First-principles data

| compound | space group | system | theory | remark | result | experimental value |
|---|---|---|---|---|---|---|
| roquesite (CuInS$_2$) | - | point defect As$_\text{In}$, 1 out of 8 | DFT-PBEsol | - | theoretical widest gap near the Fermi level 0.237 eV; theoretical gap between filled and empty levels 0.237 eV | undoped CuInS2 (I-42d): band gap 1.39 eV (powder, diffuse reflectance) |
| BaSrHfS4 | I4mm | - | DFT-r2SCAN | - | volume 26.6 Å³/atom | - |
| C$_6$Nb$_5$Ti | C2/m, monoclinic | (010) surface plane, t$_{film}$ = 14.1 Å | DFT-r2SCAN | - | work function 3.70 eV | - |
| HfPt$_2$Si$_2$Ta | Pmn2$_1$, orthorhombic | - | vdW-DF3-opt1 | - | formation energy -0.90 eV/atom | - |
| FeGaGe | Fddd, orthorhombic | - | DFT-PBEsol | - | lattice constant a 4.729 Å; lattice constant b 8.543 Å; lattice constant c 16.37 Å | - |
| AlPS$_4$ | C2/m, monoclinic | freestanding sheet, 1 ML | BLYP+D3 | doubtful: it includes the strain energy of another functional's geometry | formation energy -0.65 eV/atom | - |
| CCr$_3$N$_5$Ti$_3$ | P3m1, trigonal | point defect P$_\text{N}$ (site 1 of 5), 1 out of 20 | DFT-PBEsol | not the ground state; doubtful: two programs disagree under PBEsol | spin polarisation near the Fermi level 32.51 %; net spin moment of the cell 22.8 μB | - |
| C$_3$Ga$_2$Hf$_8$N$_3$ | P$\bar{3}$m1, trigonal | - | DFT-r2SCAN | - | lattice constant a 3.258 Å; lattice constant c 24.25 Å | - |